Q: What does DD-PBE0 give for AlInScN3 (P3m1, trigonal) (at 8 GPa)?
A: The calculated lowest direct bandgap is 3.189 eV.

Q: What does HSE06 give for wurtzite ZnTe (P6_3mc, hexagonal) (at 0.5 GPa)?
A: The calculated lowest direct bandgap is 2.306 eV.
In the lab, ZnTe (P63mc) shows a band gap of 2.3 eV (nanostructure, micro-photoluminescence of single nanowires at room temperature).

Q: What does DD-PBE0+SOC give for SnAgBaNaS4 (I-4, tetragonal) (at 3 GPa)?
A: The calculated lowest direct bandgap is 3.063 eV.

Q: What does HSE06 give for AlGa2Tl2As5 (I-4m2, tetragonal)?
A: The calculated lowest direct bandgap is 0.217 eV.

Q: What does HSE06 give for zinc-blende BeS (F-43m, cubic) (+1.5% biaxial strain in the (110) plane, other dimensions held)?
A: The calculated lowest direct bandgap is 6.603 eV.

Q: What does DD-PBE0 give for ordered Cd0.875Hg0.125Se (P3m1, trigonal) (on the lattice of Cd7HgS8)?
A: The calculated lowest direct bandgap is 1.363 eV.

Task: estimate the r2SCAN0 result for C3IN (P2_1/m, monoclinic).
Answer: calculated lowest direct bandgap 5.306 eV

Q: What does r2SCAN give for ordered K0.5Na0.5PbBr3 (R3, rhombohedral) (+2.4% uniaxial strain along [1-100], other dimensions held)?
A: The calculated lowest direct bandgap is 3.183 eV.

Task: estimate the HISS result for InAl3SbAs3 (Pm) (on the lattice of InGa3SbAs3).
Answer: calculated lowest direct bandgap 1.803 eV

Task: estimate the PBEsol result for In2Ba3O6 (I4/mmm, tetragonal) (+3% shear strain between [110] and [001]).
Answer: calculated lowest direct bandgap 1.490 eV

Task: estimate the HSE06+D3(BJ) result for ZrTe2S6 (C2/m, monoclinic) (-3% biaxial strain in the (001) plane, other dimensions held).
Answer: calculated lowest direct bandgap 1.045 eV, energy relative to the unstrained structure 13.54 meV/atom and mean in-plane stress (negative in compression) -3.431 GPa

Q: What does r2SCAN give for AuK5Sb2 (R-3m, rhombohedral)?
A: The calculated lowest direct bandgap is 1.526 eV.

Q: What does r2SCAN+rVV10 give for Al4Ga3P3As4 (R3m, rhombohedral)?
A: The calculated lowest direct bandgap is 1.596 eV.

Q: What does DSH+SOC give for InLaF6 (Fm-3m, cubic) (+2% biaxial strain in the (001) plane)?
A: The calculated lowest direct bandgap is 12.54 eV.

Task: estimate the DD-RSH-CAM result for Zn3S2Te (I-4m2, tetragonal) (-1.5% uniaxial strain along [001], other dimensions held).
Answer: calculated lowest direct bandgap 2.573 eV

Q: What does LDA (VWN) give for Ba2SbNbO6 (C2/m, monoclinic)?
A: The calculated lowest direct bandgap is 1.332 eV.

Task: estimate the WC result for CsRbH2Se2 (Pm).
Answer: calculated lowest direct bandgap 2.551 eV

Q: What does rVV10 give for ordered Sr0.5Ca0.5I2 (P2/m, monoclinic) (+2% biaxial strain in the (100) plane)?
A: The calculated lowest direct bandgap is 3.200 eV.

Q: What does r2SCANh give for SnGa2MgN4 (I-42m, tetragonal)?
A: The calculated lowest direct bandgap is 2.307 eV.

Task: estimate the TASK result for AtCl3 (Cmc21).
Answer: calculated lowest direct bandgap 1.832 eV

Task: estimate the HSE06 result for BiZnS2Cl (C2/m, monoclinic).
Answer: calculated lowest direct bandgap 3.146 eV, VRH shear modulus G 23.57 GPa, Young's modulus E in the Hill approximation 59.63 GPa, isotropic Poisson ratio (VRH) 0.265, vL (polycrystal) 3.610 km/s and transverse elastic wave velocity in the polycrystal 2.042 km/s

Task: estimate the DD-RSH-CAM result for SrBa2O3 (Cmcm, orthorhombic).
Answer: calculated lowest direct bandgap 5.387 eV

Task: estimate the HSE06 result for SnGa2ZnN4 (I-42m, tetragonal).
Answer: calculated lowest direct bandgap 1.906 eV

Task: estimate the HSE06 result for CdLuPO (R-3m, rhombohedral) (on the lattice of LuZnPO).
Answer: calculated lowest direct bandgap 1.300 eV